Calculated properties

When ordered Hf0.5Zr0.5O2 [I4_1/a, No. 88] is calculated with SevenNet-0 (machine-learned potential), the mean atomic volume is 11.5 Å3/atom.

We ran DFT-r2SCAN on ordered Si0.125Ge0.875 [Pmm2, No. 25] (biaxial ε∥ = +2%, (100) plane) and found that its mean atomic volume is 23.2 Å3/atom.

We ran DFT-PBE on PdPt3Ge2Si2 [Pm] (+1.2% biaxial strain in the (001) plane) and found that its mean atomic volume is 16.3 Å3/atom.

We ran DFT-PBE on MgY2S4 [P-6m2, No. 187] and found that its mean atomic volume is 28.3 Å3/atom.

When InGa2B2P5 [I-4m2, No. 119] (biaxial ε∥ = -0.5%, (001) plane) is calculated with PET-OMAD-S (machine-learned potential), the mean atomic volume is 17.0 Å3/atom.

We ran DFT (LDA) on ordered Ga1.5Al0.5NP [Cm, No. 8] (-2.4% [010] uniaxial strain) and found that its mean atomic volume is 14.8 Å3/atom.

When CdCl2 [Pnnm] is calculated with DFT-PBEsol, the mean atomic volume is 24.3 Å3/atom. Experimentally, CdCl2 (R-3m) has a volume of 24.94 Å³/atom (diffraction).

We ran PBE+D3(BJ) on SnCuO2 [P4mm, No. 99] and found that its mean atomic volume is 15.6 Å3/atom.

We ran PET-OMat-S (machine-learned potential) on ordered In0.5Ga0.5P0.5As0.5 [R3m, No. 160] and found that its mean atomic volume is 25.1 Å3/atom.

When IrNi3Ge2Si2 [Pm] (+2% biaxial strain in the (001) plane) is calculated with DFT-PBE, the mean atomic volume is 13.9 Å3/atom.

We ran SevenNet-0 (machine-learned potential) on ZrO2 (zirconia) [P4_2/nmc, No. 137] and found that its mean atomic volume is 11.8 Å3/atom. In experiments on it, the volume is 11.16 Å³/atom (diffraction).

When TiMoC [P3m1, No. 156] is calculated with DFT-PBEsol, the mean atomic volume is 12.4 Å3/atom.